First-principles data

## Mo3Se2S2Te2 in Cm
r2SCAN+rVV10 results
shortest distance from S to its first shell of neighbours: 2.412 Å
longest distance from S to its first shell of neighbours: 2.428 Å

## AgSeO3 in C2/m
SCAN+rVV10 results
volume: 15.4 Å³ per atom

## SiSn in P63mc, +1% biaxial strain in the (0001) plane
PBEsol results
lowest optical phonon at the zone centre (negative if imaginary): 46.33 cm⁻¹

## PbZn7S7Se in P3m1
SCAN results
onset of strong absorption (10 per μm): 2.635 eV
reflectance at 589 nm: 23.03 %
refractive index at 589 nm: 2.842
extinction coefficient at 589 nm: 0.090
refractive index at 193 nm: 2.543
extinction coefficient at 193 nm: 2.004

## YSe in Pm-3m
optB86b-vdW results
volume: 21.9 Å³ per atom
lab value: YSe (Fm-3m): volume 23.19 Å³/atom (diffraction)

## 2H-WSe2 in P63/mmc, +3.38% shear strain between [1-100] and [11-20]
DD-RSH-CAM results
theoretical band gap: 1.48 eV
lab value: unstrained WSe2 (layer-type, P63/mmc): band gap 1.2 eV

## Ba2PdGa3 in Fmmm
PBEsol results
volume: 27.0 Å³ per atom

## ordered Pb2CdTe0.5S0.5Se2 in C2
evGW@r2SCAN results
theoretical smallest direct gap: 1.041 eV